crystal, symmetry, case, method, remark, result, measured
Sc4Ir3Pd, Cmmm, -, PET-OMat-S (machine-learned potential), -, shear modulus (Hill average) 56.52 GPa; Young's modulus (Hill average) 149.8 GPa; Poisson's ratio (Hill average) 0.325; longitudinal speed of sound in a polycrystal 4.571 km/s; transverse speed of sound in a polycrystal 2.328 km/s; elastic Debye temperature 301.0 K, -
orthorhombic Cd₂HgSSe₂, "Cmc2₁, No. 36", -, HSE06 hybrid DFT, -, lattice constant a 12.89 Å; lattice constant b 7.438 Å; lattice constant c 7.009 Å; density 6.080 g/cm³; mean distance to the nearest neighbour 2.592 Å, -
trigonal RbKNaSb, "P3̄m1, No. 164", -, SCAN, -, calculated band gap 0.75 eV, -
Cu2ZnSiSSe3, Cm, Cm order with 50% unlike pairs, GW (G0W0@HSE06), -, calculated band gap 1.92 eV, -
HfPd2Se6, C2/m, +1% biaxial strain in the (010) plane, r2SCAN meta-GGA, doubtful: the gap is so narrow that the bands may be crossed or inverted, calculated band gap 0.14 eV, -
rhombohedral Ga₂AsSb, "R3m, No. 160", -, DFT (PBEsol), -, volume 25.6 Å³ per atom, -
PbTe, P63/mmc, -1% uniaxial strain along [0001], HSE06 hybrid DFT, -, volume 35.1 Å³ per atom, "unstrained PbTe (Fm-3m): volume = 33.61 Å³/atom (298 K, diffraction)"
tetragonal CdS, "P4₂/mnm, No. 136", -, GAM, -, elastic constant C33 82.08 GPa; elastic constant C44 14.02 GPa; Poisson's ratio (Hill average) 0.352, "CdS (hexagonal, P63mc): Poisson's ratio = 0.38 (293 K, polycrystal average from single-crystal data)"
rhombohedral HgIn₄P₄Te, "R3m, No. 160", -, r2SCAN meta-GGA, -, density 5.525 g/cm³; mean distance to the nearest neighbour 2.573 Å; lattice constant a 4.234 Å; lattice constant c 52.93 Å; mean distance from the Te site to its 4 nearest neighbours 2.823 Å, -
tetragonal Gd₃Co₂Zn, "P4/mmm, No. 123", -, DFT (PBEsol), doubtful, density of states within about 0.2 eV of the Fermi level 0.710 states/eV per atom; spin polarisation near the Fermi level 2.75 %; shear modulus (Hill average) 32.68 GPa; Young's modulus (Hill average) 85.94 GPa; elastic constant C11 133.7 GPa; elastic constant C12 50.49 GPa, -
orthorhombic VTiTaGe₃, "Imm2, No. 44", -, r2SCAN meta-GGA, -, density 8.126 g/cm³; mean distance to the nearest neighbour 2.539 Å; lattice constant a 3.640 Å; lattice constant b 5.150 Å; lattice constant c 10.85 Å; mean distance from the Ge site to its 6 nearest neighbours 2.570 Å, -
cubic Kr, "Fm3̄m, No. 225", pressurized to 2 GPa, r²SCAN+D3(BJ), -, volume 35.8 Å³ per atom, -
cubic WInCl₆, "F4̄3m, No. 216", -, vdW-DF3-opt1, -, calculated band gap 0.00 eV, -
trigonal Zn₂Al₂S₂Se₃, "P3̄m1, No. 164", -, SCAN+rVV10, -, volume 21.1 Å³ per atom, -
tetragonal Pb₄SbAsBr₂, "I4̄m2, No. 119", -, MS0, -, volume 32.5 Å³ per atom, -
rhombohedral YCr₂AlO₆, "R3, No. 146", ordered R3 structure with 62% unlike-atom pairs, PET-OMat-S+D3(BJ) (machine-learned potential), not the ground state, energy relative to the R3 order with 100% unlike pairs 1.004 meV/atom, -
HfWMn4, P-3m1, -, DFT (PBEsol), -, bulk modulus 269 GPa, -
tetragonal MnRh₅Ag₂, "I4/mmm, No. 139", -, r2SCAN meta-GGA, not the ground state, volume 14.6 Å³ per atom, -
tetragonal FeGe₂, "P4/mmm, No. 123", antiferromagnetic order between adjacent (001) planes, MS0, -, largest spin moment on one atom 1.564 μB; energy relative to the ferromagnetic start 11.38 meV per Fe atom, "FeGe2 (I4/mcm): ordered moment = 1 μB (for Fe, 4.2 K, approximate)"
monoclinic TlCuTiSe₃, "P2₁/m, No. 11", -, PET-OMAD-S (machine-learned potential), -, bulk modulus 39 GPa, -
tetragonal NbNi₂, "I4/mmm, No. 139", -, HSE06 hybrid DFT, -, volume 12.9 Å³ per atom, -
orthorhombic Be₂ZnS₂Se, "Cmc2₁, No. 36", -, HSE06 hybrid DFT, -, calculated band gap 4.13 eV, -
VFe3, Pm-3n, -, r2SCAN meta-GGA, doubtful, formation energy -0.04 eV per atom, -
rhombohedral Sn₂C₃, "R3m, No. 160", pressurized to 2 GPa, DFT (PBEsol), -, volume 13.7 Å³ per atom, -